Calculations on intermetallic RhAu2Sn4 in C2/m with DFT-r2SCAN yield a calculated band gap including spin-orbit coupling of 0.00 eV.
Calculations on B2 HoMg with DFT-r2SCAN yield a cell volume per atom of 26.9 A^3/atom. In the lab, it shows a volume of 26.47 Å³/atom (diffraction).
Calculations on K4Pu3HfTe8 in R-3m with r²SCAN+rVV10 yield a transport spin polarization of 100 %.
Calculations on CoMn2S4 in Fd-3m with DFT-r2SCAN yield a shortest Co–S distance of 2.22 Å and a shortest Mn–S distance of 2.43 Å.
Calculations on barium molybdenum chloride (BaMoCl6) in R-3 with r²SCAN+U+rVV10 yield a shortest Mo–Cl distance of 2.39 Å and a shortest Ba–Cl distance of 3.11 Å.
Calculations on thallium strontium yttrium chloride (TlSrYCl6) in P-31c with DFT-HSE06 yield a calculated Eg (direct) of 5.43 eV, a calculated band gap including spin-orbit coupling of 5.05 eV and a calculated Eg^dir (with SOC) of 5.05 eV.
With DFT-r2SCAN, we obtain for intermetallic Hf2Rh2Ag in P4/mbm a Hf 5d partial density of states at the Fermi level per eV per Hf atom of 1.00, a Rh 4d partial density of states at the Fermi level per eV per Rh atom of 0.33 and an Ag 4d partial density of states at the Fermi level per eV per Ag atom of 0.041.
Calculations on K1 Rb1 S3 Si1 in C2/m with r²SCAN+rVV10 yield an EFG Vzz (Rb) of 2.78 ×10²¹ V/m², a ηQ(Rb) of 0.09, an unsigned quadrupole coupling constant (QCC) of Rb of 8.97 MHz, a highest ν_NQR(Rb) of 4.49 MHz, an EFG Vzz (K) of 1.11 ×10²¹ V/m² and a ηQ(K) of 0.88.
Calculations on Ba(SCN)Cl·H2O in Pnma with r²SCAN+rVV10 yield an EFG Vzz (S) of 21.4 ×10²¹ V/m², a ηQ(S) of 0.00, an unsigned quadrupole coupling constant (QCC) of S of 35.9 MHz, a highest ν_NQR(S) of 17.9 MHz, an EFG Vzz (Cl) of 1.00 ×10²¹ V/m² and a ηQ(Cl) of 0.14.
With DFT-r2SCAN, we obtain for LaMg9Ni3 in C2/m a ħω_p (intraband, unscreened) of 3.41 eV, a minimum principal-axis bare plasma energy ħω_p,min of 3.08 eV, a lowest plasmon energy of 11.62 eV, a localised surface plasmon Q factor (−ε1/ε2) for 633 nm light of 0.32, a percentage of solar radiation absorbed by an opaque slab of 32 % and a visible light transmittance of a 10 nm film of 22 %.
Calculations on lead plutonium oxide (Pb2PuO5) in C2/m with DFT-r2SCAN yield an effective mass of electrons of 6.40 m_e.
With r²SCAN+rVV10, we obtain for sodium osmium bromide (NaOsBr5) in C2/c an energy separation to the next valence band of the same spin of 0.00 eV.
Calculations on intermetallic LiCe2In3 in P63/mmc with DFT-r2SCAN yield a cell volume per atom of 25.3 A^3/atom.
With GW (G0W0 from r²SCAN), we obtain for strontium magnesium antimonide (Sr2MgSb2) in Cmc21 a calculated Eg (direct) of 2.01 eV, a Z_VBM of 0.77, a renormalisation factor Z at the conduction-band minimum of 0.78, a calculated band gap including spin-orbit coupling of 1.62 eV and a calculated Eg^dir (with SOC) of 1.90 eV.
With DFT-r2SCAN, we obtain for intermetallic CeIr3 in R-3m a slope of ln(magnetic moment) vs. ln(volume) of 9.25 and a bulk modulus of elasticity of 226 GPa.
Calculations on calcium lead platinum oxide (Ca2PbPtO6) in P21/c with DFT-r2SCAN yield an average QTAIM atomic volume of Ca of 11.5 Å3, an average QTAIM atomic volume of Pb of 13.9 Å3, an average QTAIM atomic volume of Pt of 12.5 Å3 and an average QTAIM atomic volume of O of 12.8 Å3.
With r²SCAN+rVV10, we obtain for mercury chromium oxide (HgCr2O7) in P32 an E above hull of 13 meV/atom, an energy of cohesion of 4.30 eV atom⁻¹, a ρ_calc of 5.05 g cm⁻³ and a ΔEf with SOC of -1.478 eV atom⁻¹.
With DFT-r2SCAN, we obtain for intermetallic ScPtAl5 in P4/mmm a λ_dip (reflectance) of 660 nm and a reflectance at the dip of 52 %.
With DFT-r2SCAN, we obtain for Ba3LaBi2O9 in P-3m1 a ρ_calc of 7.18 g cm⁻³.
Calculations on C26H29NO6 in P1 with r²SCAN with spin–orbit coupling yield a SOC-induced valence-band spin splitting of 0.00 meV and a spin splitting ΔCB of 0.00 meV.
Calculations on Mg1 N2 Pa2 Sb2 in C2/m with DFT-r2SCAN yield an EFG Vzz (Mg) of -2.57 ×10²¹ V/m², a ηQ(Mg) of 0.01, an unsigned quadrupole coupling constant (QCC) of Mg of 12.3 MHz, a highest ν_NQR(Mg) of 3.70 MHz, an EFG Vzz (Sb) of -1.22 ×10²¹ V/m² and a ηQ(Sb) of 0.74.
Calculations on scandium gold silicide (ScAuSi) in P63mc with DFT-r2SCAN yield a shortest Au–Si distance of 2.54 Å and a shortest Sc–Au distance of 2.81 Å.
Calculations on In2 O6 Te1 in Pnnm with DFT-r2SCAN yield a hole effective mass along the c axis of 2.1 m_e, a hole mass along the a-axis of 8.6 m_e and an effective hole mass parallel to b of 16 m_e.
Calculations on intermetallic ZrW4Mo5 in P4/mmm with DFT-r2SCAN yield a small-sphere absorption in water over the 400–700 nm range of 11 μm²/μm³ and a small-sphere absorption in water over the 700–1350 nm range of 3.5 μm²/μm³.